HSE predicts that AuNaRb3ICl2 [Pm] (+2.25% [100]/[010] shear strain) has a theoretical lowest direct band-gap energy E_dir of 3.834 eV, a strain energy per atom of 0.017 meV per atom and a shear stress component of 0.034 GPa.
As measured, SiC (3C, F-43m) has a smallest direct gap of 6.0 eV (298 K). LDA gives 21R-silicon carbide a theoretical lowest direct band-gap energy E_dir of 2.919 eV.
r²SCAN+D3(BJ)-ATM gives AlBP2 [P-4m2] (constrained to the AlBAs2 lattice) a theoretical lowest direct band-gap energy E_dir of 1.121 eV.
HSEsol+SOC predicts that CdPbGeO4 [Pmc21] (+1.6% biaxial strain in the (100) plane) (remark: doubtful) has a theoretical lowest direct band-gap energy E_dir of 0.361 eV.
evGW0@PBEsol gives barium nitride hydride (Ba2NH) [P-3m1] a theoretical lowest direct band-gap energy E_dir of 2.492 eV.
In experiments on MgSe (zincblende, F-43m), the band gap is 4.0 eV. LDA gives B1 magnesium selenide a theoretical lowest direct band-gap energy E_dir of 2.621 eV.
r²SCAN gives Zn5HgS4Te2 [R3] a theoretical lowest direct band-gap energy E_dir of 0.980 eV.
LDA (VWN) gives InKS [P2_1/m] a theoretical lowest direct band-gap energy E_dir of 1.197 eV.
In experiments on unstrained NbCuO3 (C2/m), the smallest direct gap is 2.09 eV (powder, diffuse reflectance). HSE gives NbCuO3 [R-3] (constrained to the CuVO3 lattice) a theoretical lowest direct band-gap energy E_dir of 2.338 eV.
HSE predicts that ordered In0.6Al0.4As0.2Sb0.8 [R3m] (under an applied pressure of 1 GPa) has a theoretical lowest direct band-gap energy E_dir of 0.363 eV.
MGGAC gives Hf3SiO8 [P-43m] a theoretical lowest direct band-gap energy E_dir of 4.943 eV.
In the lab, unstrained TeO2 (alpha-TeO2 (paratellurite), P41212) shows a smallest direct gap of 3.79 eV (powder, diffuse reflectance spectroscopy). r²SCANh predicts that TeO2 [Fdd2] (+1.5% shear strain between [100] and [010]) has a theoretical lowest direct band-gap energy E_dir of 5.151 eV.
mBJ gives GaBP2 [P-4m2] (+1.6% strain along [100], no Poisson relaxation) a theoretical lowest direct band-gap energy E_dir of 1.420 eV.
r²SCAN gives Na2CuGaF6 [C2/m] a theoretical lowest direct band-gap energy E_dir of 2.944 eV.
Measurements on AgAlS2 (I-42d) find a band gap of 3.19 eV (single crystal, 300 K, thermoreflectance). HSE gives silver aluminum sulfide (AgAlS2) [P3m1] a theoretical lowest direct band-gap energy E_dir of 2.943 eV.
When GaN (P63mc) is measured, the band gap is 3.5 eV (bulk). LDA predicts that GaN [P42/mnm] has a theoretical lowest direct band-gap energy E_dir of 2.031 eV.
When MgTiO3 (geikielite, R-3) is measured, the band gap is 3.7 eV. DD-r²SCANH gives MgTiO3 [Cmcm] a theoretical lowest direct band-gap energy E_dir of 4.391 eV.
GGA-PBEsol gives ordered Mg0.75Hg0.25O [Imm2] a theoretical lowest direct band-gap energy E_dir of 0.987 eV.
HSE predicts that Al2Bi2BaO7 [R32] (+1.5% (0001) biaxial strain, out-of-plane dimension fixed) has a theoretical lowest direct band-gap energy E_dir of 4.800 eV, a strain energy per atom of 3.916 meV per atom and a mean in-plane normal stress in the tension-positive convention of 2.285 GPa.
HSE gives GeSiO4 [Cmmm] (-0.8% biaxial strain in the (010) plane) a theoretical lowest direct band-gap energy E_dir of 5.479 eV.
HSE gives Hg2Cd2PbSe5 [I-4m2] a theoretical lowest direct band-gap energy E_dir of 0.904 eV.
LC-ωPBE+SOC predicts that ordered Cs2ZnSn0.5Si0.5 [Amm2] has a theoretical lowest direct band-gap energy E_dir of 4.632 eV.
MS2 gives Sr2CaSb2 [P-3m1] a theoretical lowest direct band-gap energy E_dir of 1.110 eV.
GGA-PBEsol predicts that AuLaS2 [P2_1/m] (uniaxial strain ε = +1.2% along [100]) has a theoretical lowest direct band-gap energy E_dir of 1.444 eV.